(110) Ag3Br2Cl2 surface (#2), 9.2 Å film by HSE06 hybrid DFT -> theoretical band gap 0.00 eV
SrMg2Y (P4/mmm), (110) surface, 8.4 Å film by DFT-LDA -> theoretical band gap 0.00 eV
tantalum cobalt nickel silicide (TaCo2NiSi5), thin film exposing the (11-20) face, about 8 Å thick (on the ordered crystal's own axes) by r2SCAN meta-GGA -> theoretical band gap 0.00 eV
Ti2Ag5 (I4/mmm), (110) surface, 6.1 Å film by r²SCAN+rVV10 -> theoretical band gap 0.00 eV
(110) intermetallic Ba4Mg5La surface (#123), 5.9 Å film by HSE06 hybrid DFT -> theoretical band gap 0.00 eV
RhSb, (001) film, about 10 Å thick by HSE06 hybrid DFT -> theoretical band gap 0.00 eV
alpha-zirconium nitride chloride (#59) by GW (G0W0@r²SCAN) -> theoretical band gap 2.94 eV; vs experimental value: ZrNCl (R-3m): band gap = 2.5 eV
LaCuRhGe2 (I-4m2), (100) surface, 8.4 Å film by HSE06 hybrid DFT -> theoretical band gap 0.00 eV
Ga2NP (P1) by DFT (PBEsol) (remark: doubtful: it relaxed to a cell whose proportions differ from the given one's by over 8%) -> theoretical band gap 0.22 eV
(110) intermetallic AuSn4 surface (#88), 8.8 Å film by DFT-LDA -> theoretical band gap 0.00 eV
Ti6CBi2 (I4/mmm), (101) surface, 19.4 Å film by r2SCAN meta-GGA -> theoretical band gap 0.00 eV
(11-20) strontium uranate surface (#166), 3.9 Å film by HSE06 hybrid DFT -> theoretical band gap 3.92 eV
(110) intermetallic Sr2Sn2Bi surface (#65), 4.4 Å film by vdW-DF -> theoretical band gap 0.00 eV
U2SO3Cl4 (#160) by HISS+SOC -> theoretical band gap 3.44 eV
cesium potassium oxide (CsKO) (#12) by HSE06 hybrid DFT -> theoretical band gap 1.68 eV
(10-10) La3CSb surface (#194), 18.1 Å film by HSE06 hybrid DFT -> theoretical band gap 0.00 eV
intermetallic CrAl4, thin film exposing the (101) face, about 12 Å thick ({215} on the underlying tetragonal axes), with Ga for the outermost Al by rMS-RPBEl -> theoretical band gap 0.00 eV
ordered Zr0.5Ti0.5S2 (#2) by HSE06+D3 -> theoretical band gap 1.13 eV
ordered In0.6Ga0.2Al0.2Sb (#44) by r2SCAN meta-GGA -> theoretical band gap 0.34 eV
barium magnesium fluoride, thin film exposing the (010) face, about 7 Å thick by r2SCAN meta-GGA -> theoretical band gap 7.66 eV
diphosphorus trisulfide (#31) by HSE06+D3 -> theoretical band gap 3.35 eV
Y3RuGa3Ge2 (P-62m), (10-10) surface, 17.9 Å film by MS-PBEl -> theoretical band gap 0.00 eV
Ti4VGe3 (I4/mcm), (101) surface, 4.4 Å film by HSE06 hybrid DFT -> theoretical band gap 0.00 eV
intermetallic Au2Cu3InSn6 (#148) by HSE12s -> theoretical band gap 0.00 eV